tetragonal CuCdGe₂As₄ in I4̄ was studied in r2SCAN, where its lattice constant a equals 5.763 Å, its c-axis lattice parameter equals 11.20 Å, its mass per unit volume equals 5.546 g/cm^3, its average nearest-neighbor distance ⟨dNN⟩ equals 2.423 Å, its shortest Ge–X distance (X in the first shell) equals 2.448 Å and its longest Ge bond length in the first coordination shell equals 2.465 Å.
Within rev-vdW-DF2, Zr2PtS6 in P-31m (+2% biaxial strain in the (0001) plane) is found to have an energy at which optical absorption first reaches 10 per micrometre of 1.454 eV, a reflectance R at λ = 589 nm of 39.17 %, a n at 589 nm of 3.379, an extinction coefficient κ (λ = 589 nm) of 1.745, a n at 193 nm of 1.846 and an extinction coefficient κ (λ = 193 nm) of 1.627.
Within HSE12s, Ge9Si7 in P3m1 is found to have a theoretical band gap of 0.8 eV.
Within MACE-MPA-0 (machine-learned potential), hexagonal Zr₃PtPdNiCd₃ in P6̄2m is found to have a bulk modulus K of 116 GPa.
Within N12, monoclinic AgCrTe₂ in Cm (remark: not the ground state) is found to have a theoretical band gap of 0.0 eV.
Within PBEsol+D3(BJ), orthorhombic CH₄N₂Se in Pmc2₁ (fixed CH₄N₂S cell) (remark: doubtful: a control may not isolate what it is meant to, or may not be quite as described) is found to have a theoretical min. direct gap of 2.872 eV.
Within PBEsol, Cs2InCl5 in P4/mmm (-1% uniaxial strain along [100]) is found to have an average volume per atom of 35 Å3/atom.
Within HSE06+D3(BJ), orthorhombic C₅H₃Br₂N in Fmm2 is found to have a formation energy per atom of 0.0 eV/atom.
triclinic C₂₀H₂₀F₆O₄PS₁₂ in P1̄ (under an applied pressure of 6 GPa) was studied in r²SCAN+D3(BJ), where its lowest optical-branch frequency at the BZ center (negative for an imaginary mode) equals 55.67 cm-1.
rhombohedral MgZn₆S₆Se in R3m was studied in PET-OMat-S+D3(BJ) (machine-learned potential), where its bulk modulus K equals 71 GPa.
Within HISS+SOC, orthorhombic VWB₄ in Pmmm (under uniaxial strain of -1% in the [100] direction) is found to have an average volume per atom of 8 Å3/atom.
Within TM, trigonal Hf₄ZrSe₈Te₂ in P3m1 (remark: doubtful: it includes the strain energy of another functional's geometry) is found to have a formation energy per atom of -1.3 eV/atom.
Within PBEsol, orthorhombic BaSr₃O₄ in Cmmm (remark: doubtful) is found to have an electron effective mass m* of 0.51 mₑ.
triclinic C₄Cl₄S₃ in P1̄ ((001) biaxial strain, ε∥ = +1.5%, ε⊥ = 0) was studied in rVV10, where its energy relative to the unstrained structure equals 0.870 meV per atom and its mean in-plane stress (negative in compression) equals 0.439 GPa.
Within PET-OMat-S (machine-learned potential), Zr4N in Pm-3m is found to have a bulk modulus K of 129 GPa.
Within PET-OMat-S (machine-learned potential), monoclinic MgMn₃Hg₂Te₆ in C2 is found to have a bulk modulus K of 36 GPa.
Within PBEsol, tetragonal Co₂Pd₂Pt in I4mm is found to have a c11 of 406.4 GPa, a c12 of 113.1 GPa, a c13 of 181.7 GPa, a c33 of 304.6 GPa, a c44 of 113.0 GPa and a Poisson's ratio νH in the Hill approximation of 0.320.
Within r2SCAN, orthorhombic UWB₄ in Cmmm (under biaxial strain of +1% in the (001) plane) is found to have a theoretical band gap of 0.0 eV.
Within MACE-MPA-0 (machine-learned potential), tetragonal Ti₂WFe₃ in P4/mmm is found to have a G_VRH of 79.86 GPa, a Young's modulus (Voigt–Reuss–Hill average) of 208.6 GPa, a c11 of 257.2 GPa, a c12 of 97.14 GPa, a c13 of 160.6 GPa and a c33 of 293.6 GPa.
tetragonal HfTiNbGa in P4mm was studied in PBEsol (remark: without LO-TO splitting), where its highest optical phonon frequency at Γ equals 249 cm-1.
Within PBEsol, tetragonal TaNb₉ in P4/mmm (under biaxial strain of +2% in the (001) plane) (remark: doubtful: the k-mesh, or the interpolation on it, may be too coarse) is found to have a DOS near EF (about ±0.2 eV) of 1.553 states/eV per atom.
Within r2SCAN, monoclinic LiScTaCoCu₂Al₃ in Pm (under biaxial strain of +0.8% in the (001) plane) is found to have an average volume per atom of 15 Å3/atom.
ScMn2Ga4 in I4/mmm was studied in MACE-MPA-0 (machine-learned potential), where its G_VRH equals 56.23 GPa, its Young's modulus (Voigt–Reuss–Hill average) equals 136.6 GPa, its c11 equals 162.9 GPa, its c12 equals 77.19 GPa, its c13 equals 22.97 GPa and its c33 equals 155.1 GPa.
When Ni2SiO4 (Pnma) is measured, the ordered moment is 2.08 μB (for Ni, the larger of two sites' moments, at 2 K, by neutron diffraction, on a powder). Ni2SiO4 in Fd-3m (-0.5% uniaxial strain along [111]) was studied in r²SCANh, where its maximum site-projected spin moment equals 1.705 μB.
trigonal ZnZrF₆ in P3̄1c (fixed ZnTiF₆ cell) was studied in PBEsol, where its c33 equals 103.2 GPa, its c44 equals 45.11 GPa, its Poisson's ratio νH in the Hill approximation equals 0.271, its longitudinal wave velocity of the polycrystalline aggregate equals 4.347 km/s, its transverse sound velocity vt of the polycrystalline aggregate equals 2.437 km/s and its θD from the mean sound velocity equals 347.3 K.
Within HSE06, BaAuZn2Ga in I4mm is found to have a DOS near EF (about ±0.2 eV) of 0.486 states/eV per atom, a c11 of 99.06 GPa, a c12 of 15.32 GPa, a c13 of 46.37 GPa, a c33 of 74.00 GPa and a c44 of 24.88 GPa.
Within MACE-MPA-0 (machine-learned potential), tetragonal Sr₃In₂O₆ in I4/mmm is found to have an average volume per atom of 16 Å3/atom.
Within r2SCAN, monoclinic Fe₂S₃N in C2/m (C2/m ordered phase, 50% dissimilar pairs) is found to have a DOS near EF (about ±0.4 eV) of 0.372 states/eV per atom and an energy relative to the Pm ordering of 8.067 meV per atom.
orthorhombic Cd₃MgS₂Se₂ in Cmmm (+1% strain along the [010] axis, no transverse cell relaxation) was studied in SOGGA11, where its energy relative to the unstrained structure equals 0.513 meV per atom and its axial stress under uniaxial loading (tensile positive) equals 1.356 GPa.
CO₂ phase III (under biaxial strain of +1.5% in the (010) plane) was studied in HSE06+D3, where its theoretical band gap equals 8.3 eV.
Within PBEsol, rhombohedral Al₄BAs₄Sb in R3m is found to have an average volume per atom of 22 Å3/atom.
Within PET-MAD-S 1.6 (machine-learned potential), orthorhombic Ga₂AlN₂P in Imm2 is found to have a bulk modulus K of 142 GPa.